Computed values

| Crystal | Space group | System | expt. | Theory | Result |
|---|---|---|---|---|---|
| ordered Sn₀.₂Ge₀.₈ | R3m | +1.6% axial strain along [0001] at fixed cross-section | - | r2SCAN meta-GGA | DOS within ~0.2 eV of EF 0.038 states/eV per atom; ΔE vs. the undeformed cell 2.721 meV/atom; stress along the uniaxial loading direction (positive for tension) 2.100 GPa |
| CaZnSn | P6₃/mmc | - | - | r²SCAN+SOC | DOS within ~0.2 eV of EF 0.160 states/eV per atom |
| L12 Mn₃Ge | Pm3̄m | ε_biax = -1% in the (001) plane | unstrained Mn3Ge (Pm-3m): ordered moment = 0.87 μB (powder, for Mn, saturation magnetisation per Mn) | DFT (PBEsol) | DOS within ~0.2 eV of EF 1.104 states/eV per atom; avg. Fermi velocity vF 1.895 10⁵ m/s; spin polarization around the Fermi energy 62.36 %; maximum site-projected spin moment 1.696 μ_B; ΔE vs. the undeformed cell 1.029 meV/atom; direction-averaged in-plane stress σip (positive for tension) -1.631 GPa |
| AgPtCuAl | Pmmm | - | - | optB88-vdW | DOS within ~0.2 eV of EF 0.365 states/eV per atom; avg. Fermi velocity vF 7.368 10⁵ m/s |